Calculated properties

## CaCl2 (space group Pbcn)
r2SCAN+rVV10 results
average volume per atom: 27 Å³/atom
expt.: CaCl2 (Pnnm): volume = 28.09 Å³/atom (diffraction)